DFT results

crystal & system & theory & cell volume per atom [Å³/atom] & experiment \\
\hline
delta-titanium nitride & 4.5 GPa & GFN1-xTB (tight binding) & 9.0 & TiN (Fm-3m) at ambient pressure: volume = 9.51 Å³/atom (diffraction) \\